Simulation summary

Within revPBE, Ti4O5 (I4/m) (at 3 GPa) is found to have a calculated band gap of 0.00 eV. ordered MoSe₀.₅Te₁.₅ (P3m1, #156) (under uniaxial strain of +2% in the [0001] direction, other dimensions fixed) was studied in vdW-DF2, where its calculated band gap equals 0.53 eV. Within HSEsol, N₁₁Na₃V₆ (P4bm, #100) (at p = 2.5 GPa) is found to have a calculated band gap of 1.58 eV. Within PBE0, epsilon-FeSi (P213) (+2% biaxial strain in the (111) plane, other dimensions held) is found to have a calculated band gap of 2.28 eV. Measurements on unstrained FeSi (B20, P213) find a band gap of 0.05 eV (at low temperature, approximate). ordered InP₀.₅Sb₀.₅ (P-4m2, #115) was studied in r2SCAN+rVV10, where its calculated band gap equals 0.00 eV. Within LDA (VWN), W2GeSi3 (C2/m) (+1.5% uniaxial strain along [100]) is found to have a calculated band gap of 0.00 eV. CaKO₆TaZr (F-43m, #216) was studied in hybrid DFT (HSE06), where its calculated band gap equals 4.27 eV. Within WC, MnP-type iridium monosilicide is found to have a calculated band gap of 0.00 eV. AlInO₃ (Cm, #8) was studied in DFT (LDA), where its calculated band gap equals 2.13 eV. A nanosheet of stannic sulfide was studied in DFT (LDA), where its calculated band gap equals 1.47 eV. MgPb₂Se₂Te (Imm2, #44) (biaxially strained by -0.75% in the (010) plane) was studied in DFT-PBEsol, where its calculated band gap equals 0.55 eV. Within rev-vdW-DF2, Ge2SSe (Pmn21) (-1.5% uniaxial strain along [100]) is found to have a calculated band gap of 0.79 eV. In experiments on unstrained Ge2SSe (alloy, Pnma), the band gap is 1.28 eV (optical absorption). Within PBE+D3, Br₂Cs₃O₂Rb₃ (Fmmm, #69) (biaxially strained by -1.5% in the (001) plane) is found to have a calculated band gap of 0.33 eV. Within SCAN, HfTa2Ge6 (C222) is found to have a calculated band gap of 0.00 eV. Within DFT (r2SCAN), Ge₃Mo₅ (I4/mcm, #140) (biaxially strained by +0.8% in the (001) plane) is found to have a calculated band gap of 0.00 eV. In the lab, unstrained Ge3Mo5 (I4/mcm) shows a band gap of 0 eV (metallic, no gap). Within SCAN, a sheet of WAsBr (+0.5% biaxial strain in its plane) is found to have a calculated band gap of 1.04 eV. nickel disilicide (Fm-3m, #225) (+2% axial strain in the [111] direction) was studied in SCAN, where its calculated band gap equals 0.00 eV. Within HSE06@PBE, ordered Ga₀.₅Al₀.₅Sb (R3m, #160) is found to have a calculated band gap of 0.64 eV. boron monoarsenide (P6₃/mmc, #194) (+3% axial strain in the [11-20] direction) was studied in B3PW91, where its calculated band gap equals 0.00 eV. Experimentally, unstrained BAs (cubic (zinc blende), F-43m) has a band gap of 1.82 eV (single crystal, 300 K, UV-visible absorption). Within DFT (r2SCAN), wurtzite indium monoarsenide (P6₃mc, #186) (biaxially strained by -3% in the (0001) plane) is found to have a calculated band gap of 0.16 eV. Experimentally, InAs (wurtzite, P63mc) has a band gap of 0.48 eV (nanostructure, 10 K, polarized photocurrent spectroscopy). A sheet of ZnCl2 was studied in DFT-PBEsol, where its calculated band gap equals 4.63 eV. ordered Mg₀.₅Zn₀.₅O (P4/mmm, #123) was studied in HSE06@PBE, where its calculated band gap equals 3.49 eV. Measurements on Mg0.5Zn0.5O (alloy, P63mc) find a band gap of 4.5 eV (film). Within DFT-PBEsol, Al₂In₂PSb₃ (P3m1, #156) (cell parameters taken from In₂Ga₂PSb₃) is found to have a calculated band gap of 0.00 eV. Within hybrid DFT (HSE06), Ba₂NbO₆Sc (P4/mmm, #123) (+1% axial strain in the [110] direction) is found to have a calculated band gap of 1.67 eV.